AgNaS (space group Cmcm) by PET-OMAD-S (machine-learned potential) => Θ_D (elastic) 221.9 K
ScNO4 (space group I41/amd) by PBEsol => Θ_D (elastic) 657.5 K
scandium orthotantalate (space group Pc) by PBEsol => Θ_D (elastic) 544.5 K
AlSc2LaN4 (space group P2/m) by r2SCAN => Θ_D (elastic) 612.0 K
ordered Cd0.5Hg0.5Se (space group R3m) by Stillinger-Weber (force field) => Θ_D (elastic) 205.4 K
InAlS3 (space group P63/mmc) by PBEsol => Θ_D (elastic) 353.7 K
alpha-tungstic oxide (space group P4/nmm) by LDA => Θ_D (elastic) 536.0 K; vs experiment: WO3 (phase not stated): Debye temperature 380 K (1 to 55 K, calorimetric, heat capacity)
HgBa2TeO6 (space group Fm-3m) by PBEsol => Θ_D (elastic) 282.8 K
GaBAsSb (space group Pmm2) by PET-OMat-S (machine-learned potential) => Θ_D (elastic) 324.8 K
cadmium tin diarsenide (space group P-4m2) by SevenNet-l3i5 (machine-learned potential) => Θ_D (elastic) 189.6 K; vs experiment: CdSnAs2 (chalcopyrite, I-42d): Debye temperature 228 K (ceramic, calorimetric, heat capacity)
ordered Sn0.5Ge0.5 (space group P63/mmc) by GFN1-xTB (tight binding) => Θ_D (elastic) 265.4 K
β-tin elemental silicon (space group I41/amd) by MACE-MPA-0 (machine-learned potential) => Θ_D (elastic) 516.6 K; vs experiment: Si (Fd-3m): Debye temperature 647 K
MgGa2O4 (space group R3m) by MACE-MPA-0 (machine-learned potential) => Θ_D (elastic) 578.6 K
Ge13C3 (space group Cm) by GFN1-xTB (tight binding) (remark: doubtful: it relaxed to a cell whose proportions differ from the given one's by over 8%) => Θ_D (elastic) 313.6 K
InSc2YN4 (space group P2/m) by r2SCAN => Θ_D (elastic) 668.9 K
GaIn2Sb2P (space group Imm2) by PBEsol (remark: doubtful) => Θ_D (elastic) 232.6 K
AlGa2Sb3 (space group I-4m2) by PBE => Θ_D (elastic) 259.1 K
In2Au (space group P-3m1) by r2SCAN => Θ_D (elastic) 120.1 K; vs experiment: In2Au (CaF2 type, Fm-3m): Debye temperature 187 K (calorimetric, extrapolated to 0 K)
ordered Sn0.1Si0.9 (space group R3m) by PET-MAD-S 1.6 (machine-learned potential) => Θ_D (elastic) 489.6 K
NaPb3 (space group P4/mmm) by PBEsol => Θ_D (elastic) 105.7 K
hcp elemental iron (space group P63/mmc) by PBE (remark: doubtful) => Θ_D (elastic) 681.7 K; vs experiment: Fe (phase not stated): Debye temperature 470 K (low temperature limit)
Al4Ga2As3Sb3 (space group Cm) by PET-OMAD-S (machine-learned potential) => Θ_D (elastic) 294.4 K
ZnP4 (space group P21/c) by r2SCAN => Θ_D (elastic) 432.0 K
rock-salt copper(II) oxide by PBEsol => Θ_D (elastic) 386.2 K; vs experiment: CuO (C2/c): Debye temperature 390 K (calorimetric, low-temperature heat capacity)
Ga2InYO6 (space group P-3m1) by r2SCAN => Θ_D (elastic) 525.9 K
HfSi4C5 (space group I-4) by PBEsol => Θ_D (elastic) 669.4 K
Al3SbAs2 (space group Imm2) by PET-OMat-S (machine-learned potential) => Θ_D (elastic) 342.6 K
bct elemental tin (space group I4/mmm) by LDA => Θ_D (elastic) 157.1 K; vs experiment: Sn (phase not stated): Debye temperature 195 K (calorimetric, low-temperature limit)
Ga3NPAs (space group Imm2) by PBEsol => Θ_D (elastic) 410.4 K
BiLiCa (space group P4/nmm) by PBEsol => Θ_D (elastic) 237.1 K
CsCl-type ruthenium monosilicide by PET-OMAD-S (machine-learned potential) => Θ_D (elastic) 520.1 K
rock-salt indium(III) arsenide (space group Fm-3m) by PET-OMat-S (machine-learned potential) => Θ_D (elastic) 192.2 K; vs experiment: InAs (sphalerite, F-43m): Debye temperature 249 K